First-principles data

Crystal, Space group, System, measured, Functional, Result
InBNAs, "P-6m2, No. 187", -, -, r²SCAN+D3(BJ), average volume per atom 18.5 A^3/atom
ordered CuGa0.5Al0.5O2, "P-3m1, No. 164", uniaxial strain ε = +1% along [11-20], "unstrained CuGa0.5Al0.5O2 (alloy, R-3m): band gap 2.84 eV (optical absorption)", PBE0, calculated energy gap 3.60 eV
RhCo, "P-6m2, No. 187", -, -, rVV10, magnetization M 1.25 μ_B/atom
Mg3PAs, Cmme, +1.2% uniaxial strain along [001], -, PBEsol, longest Mg bond length in the first coordination shell 2.685 Å; average strain perpendicular to the loading direction -0.281 %